Computed values

- Cd2ZnSe3 (space group Imm2): DFT-HSE06 calculated bandgap energy 1.71 eV; vs experiment: Cd2ZnSe3 (alloy, P63mc): band gap 1.99 eV (295 K, photoluminescence)
- Gd3MoO7 (space group P212121): r²SCAN+U net magnetization 0.00 μ_B/atom
- Ag2SnTeSe2 (space group Cc): r²SCAN+rVV10 heat of formation -0.21 eV per atom
- LaZn3As3 (space group Pnma): r²SCAN+rVV10 modulus of rigidity (G) 41 GPa, Young's modulus E 104 GPa
- β-Si₃N₄, (112̄0)-oriented surface: DFT-r2SCAN specific surface energy 2.16 J/m^2; vs experiment: Si3N4 (phase not stated): mean surface energy 1.8 J/m² (powder, clean, not oxidised)
- SiSeS (space group P21/c): DD-RSH-CAM with spin-orbit coupling calculated DD-RSH-CAM minimum direct gap minus fundamental gap 0.09 eV
- ScLaGe₂O₇ (space group C2): DFT-HSE06 atomic volume 13.7 Å³ per atom
- delafossite CuInO2 (space group R-3m): r²SCAN+rVV10 net magnetization 0.00 μ_B/atom
- RhAs2 (space group P21/c): DFT-r2SCAN net magnetization 0.00 μ_B/atom
- Ti4Cr2Ge5 (space group Ibam): DFT-PBEsol net magnetization 0.00 μ_B/atom
- TiP2 (space group Pnma): the RPA on formation and cohesion (on r²SCAN's orbitals) cohesive energy E_coh from ACFDT-RPA 4.59 eV per atom
- Ca2MnWO6 (space group R3): DFT-HSE06 maximum magnetic moment on an individual atom 4.14 μB, μ_0M_s 0.00 T, min(E_non-FM) − EFM -6 meV per magnetic atom; vs experiment: Ca2MnWO6 (P21/c): ordered moment 4.91 μB (for Mn, 1.9 K, neutron powder diffraction)
- AlNb₄C₂ (space group P6₃/mmc): DFT-PBEsol D_calc 7.11 g/cc, decomposition energy (negative if stable) -16 meV per atom, DOS at the Fermi level 0.30 per eV per atom
- V₂PdO₆ (space group C2/c): DFT-HSE06 heat of formation -1.95 eV per atom
- anticotunnite Na₂S: diffusion Monte Carlo on cohesion (with LDA's fixed nodes) DMC atomization energy per atom 2.96 eV per atom; vs experiment: Na2S (Fm-3m): cohesive energy 2.94 eV per atom (heats of formation)
- Cs3Mg2H7 (space group P21/m): DFT-r2SCAN mean reaction energy for full H₂ release 1.17 eV per molecule, relative mass loss Δm/m0 on full H₂ removal 1.55 %